Simulation summary

[PBEsol] tetragonal B2AlSb3 in I-4m2: shear modulus (Hill average) = 51.31 GPa, Young's modulus (Hill average) = 127.3 GPa, elastic constant C11 = 161.4 GPa, elastic constant C12 = 25.77 GPa, elastic constant C13 = 53.91 GPa
[HSE06] cubic titanium osmium telluride (TiOsTe) in F-43m: computed smallest direct gap = 1.316 eV
[rev-vdW-DF2] rhombohedral ordered Cd0.5Hg0.5S in R3m: volume = 24.1 Å³/atom
[LDA] alpha-Sn in Fd-3m: bulk modulus = 46 GPa; vs expt.: bulk modulus 42.5 GPa (semiconducting form)
[r2SCAN] tetragonal ordered Zr0.5Ti0.5O2 in P-4m2: volume = 10.6 Å³/atom
[rev-vdW-DF2] rhombohedral GeBi2Sb2I2 in R-3m: computed smallest direct gap = 0.303 eV
[PBE] tetragonal hafnium niobium nitride (HfNbN2) in P4/mmm: formation energy = -1.38 eV/atom
[PBE] hexagonal tungsten cobalt germanide (WCoGe) in P-62m, ferromagnetic order: formation energy = 0.06 eV/atom
[GW (G0W0 from PBE)] tetragonal ordered Hf0.5Ti0.5O2 in I-4m2, under 10 GPa pressure: computed smallest direct gap = 4.409 eV
[r2SCAN] trigonal Sr3In3Si2TaO14 in P321: mean electron effective mass = 0.49 m_e
[PBE] hexagonal Ca3VAl5 intermetallic in P63/mmc: net magnetic moment = 0.00 μB/atom
[PET-OMat-S (machine-learned potential)] rhombohedral magnesium zirconate in R-3, under 3 GPa pressure: volume = 11.6 Å³/atom
[GFN1-xTB (tight binding)] Ga8P7As in R3, +2% biaxial strain in the (0001) plane, other dimensions held: energy relative to the unstrained cell = 7.274 meV/atom, mean in-plane stress, positive in tension = 2.630 GPa
[HSE06@PBE] cubic perovskite BZO, uniaxially strained by +0.5% along [111]: computed band gap = 4.95 eV; vs expt.: unstrained BaZrO3 (perovskite, Pm-3m): band gap 5.0 eV (powder, optical spectroscopy)
[PBE] orthorhombic lead germanide (PbGe7) in Amm2 (remark: without LO-TO splitting): highest zone-center phonon frequency = 258 cm-1
[HSEsol] L21 NbFe2Al (remark: doubtful: the step to a band edge, which was taken from another method's bands, may not hold here): computed band gap = 1.67 eV
[MACE-MPA-0 (machine-learned potential)] cubic cesium tin tribromide: volume = 40.8 Å³/atom
[WC] tetragonal barium magnesium silicide (BaMgSi) in P4/nmm: density of states within about 0.2 eV of the Fermi level = 0.126 states/eV per atom
[r2SCAN] rhombohedral TaWRh3Cu intermetallic in R3m, in the TaWCo3Cu lattice: computed band gap = 0.00 eV
[HSE03] monoclinic yttrium hafnium titanium oxide (Y2HfTiO7) in Cm, -1% equibiaxial strain in (010): computed band gap = 5.64 eV
[MACE-MPA-0 (machine-learned potential)] FeMn2PtNi4 in P4mm: formation energy = -0.07 eV/atom
[PBEsol] tetragonal MnCoNi6 intermetallic in P4/mmm, +0.8% equibiaxial strain in (001): net magnetic moment = 1.14 μB/atom
[PBEsol] monoclinic cobalt palladium silicide (CoPdSi2) in P21, +3% equibiaxial strain in (100): longest distance from Si to its first shell of neighbours = 3.096 Å, strain normal to the (100) plane = -3.210 %
[PET-OMAD-S (machine-learned potential)] KLiH2S2 in P-4m2, at 8 GPa: lowest optical phonon at the zone centre (negative if imaginary) = -491.1 cm⁻¹
[HSE06@PBE] LiBO2 in P21/c, -0.75% uniaxial strain along [001]: computed band gap = 7.51 eV; vs expt.: unstrained LiBO2 (P21/c): optical gap 7.56 eV (vacuum-UV transmission cutoff)
[PBE] YPtCu4 in F-43m: volume = 14.8 Å³/atom
[PET-OMat-S (machine-learned potential)] rhombohedral PtAl intermetallic in R-3m: energy relative to the P213 structure = 282.1 meV/atom
[HSE06@PBE] Sr3Hf2ZrO9 in P4/mmm, -1.5% biaxial strain in the (001) plane: computed smallest direct gap = 5.708 eV
[PBE] willemite-II silicon nitride, +3% equibiaxial strain in (111) (remark: without LO-TO splitting): highest zone-center phonon frequency = 866 cm-1; vs expt.: unstrained Si3N4 (P63/m): highest zone-centre phonon 1047 cm⁻¹ (Raman)
[SCAN] rhombohedral vanadium iridium nickel silicide (V2IrNiSi2) in R3m: density of states within about 0.2 eV of the Fermi level = 0.652 states/eV per atom
[PBE] SrNi2Ge2 in I4/mmm, +2% uniaxial strain along [001]: volume = 18.4 Å³/atom
[PBEsol] trigonal Ru6Ir intermetallic in P-3m1: formation energy = -0.02 eV/atom